DFT results

Within HSE06+BSE, InSc₃Zn₂O₈ (R-3m) (in the Zn₂Al₃InO₈ lattice) is found to have a n_BSE(589 nm) of 2.038.
In₃AlMg₂O₈ (R-3m) was studied in HSE06+BSE, where its n_BSE(589 nm) equals 1.958.
Zn₃Mg₂O₅ (Imm2) was studied in HSE06+BSE, where its n_BSE(589 nm) equals 2.005.
Within HSE06+BSE, GaKSe₂ (I4/mcm) is found to have a n_BSE(589 nm) of 2.565.
ZnBeTe₂ (R3m) ((0001) in-plane biaxial strain of +1.5%) was studied in HSE06+BSE, where its n_BSE(589 nm) equals 3.196.
zincblende SrO was studied in HSE06+BSE, where its n_BSE(589 nm) equals 1.938. Experiment gives SrO (Fm-3m) a refractive index of 1.87 (average index).
Within G0W0+BSE, Mg3Ga2O6 (R3m) (-0.8% biaxial strain in the (0001) plane) is found to have a n_BSE(589 nm) of 1.829.
Within HSE06+BSE, SrSnO3 (Cmcm) is found to have a n_BSE(589 nm) of 2.050.
In₂MgSiO₆ (R-3) was studied in HSE06+BSE, where its n_BSE(589 nm) equals 2.070.
Within HSE06+BSE, rhombohedral GaLaO₃ (R-3c) (+3.6% axial strain along [1-100] at fixed cross-section) is found to have a n_BSE(589 nm) of 2.203.
Within HSE06+BSE, AlYN₂ (P3m1) ((10-10) in-plane biaxial strain of -1.5%) is found to have a n_BSE(589 nm) of 2.573.
Within HSE06+BSE, Mg₂CaN₂ (P-3m1) (uniaxial strain ε = -0.75% along [0001]) is found to have a n_BSE(589 nm) of 2.539.
Within HSE06+BSE, Zn₄Si₃GeN₈ (P1) (at p = 6 GPa) is found to have a n_BSE(589 nm) of 2.317.
Within HSE06+BSE, rhombohedral AlLaO₃ (R-3c) ((0001) in-plane biaxial strain of -3%) is found to have a n_BSE(589 nm) of 2.169. Experiment gives unstrained AlLaO3 (R-3c) a refractive index of 2 (at 1240 nm, spectroscopic ellipsometry).
chalcopyrite ZnSiN₂ was studied in HSE06+BSE, where its n_BSE(589 nm) equals 2.318. As measured, ZnSiN2 (Pna21) has a refractive index of 2.205 (film, at 676.4 nm, along c, TE max guided mode, assumed to be n_z).
AlCaSiO₄F (C2/c) was studied in HSE06+BSE, where its n_BSE(589 nm) equals 1.748.
InTlNa₂Br₄ (P2/m) (uniaxial strain ε = +3% along [100]) was studied in HSE06+BSE, where its n_BSE(589 nm) equals 2.300.
AlBN₂ (P-4m2) ((001) in-plane biaxial strain of -1%) was studied in HSE06+BSE, where its n_BSE(589 nm) equals 2.131.
Within HSE06+BSE, SrCa2O3 (P-3m1) (at 12 GPa) is found to have a n_BSE(589 nm) of 2.035.
Al₂O₃ (R3m) (in the Ga₂O₃ lattice) was studied in HSE06+BSE, where its n_BSE(589 nm) equals 1.825. Experiment gives unstrained Al2O3 (phase not stated) a refractive index of 1.76 (at 760 nm).
Within HSE06+BSE, GaSbO4 (C2/m) is found to have a n_BSE(589 nm) of 1.975.
Within HSE06+BSE, post-perovskite MgGeO3 (Cmcm) is found to have a n_BSE(589 nm) of 1.925. In experiments on MgGeO3 (phase not stated), the refractive index is 1.755 (at 589 nm, middle principal value).
CsRbK2I4 (P2/m) was studied in HSE06+BSE, where its n_BSE(589 nm) equals 1.915.
Within HSE06+BSE, perite BiPbO₂Cl is found to have a n_BSE(589 nm) of 2.572.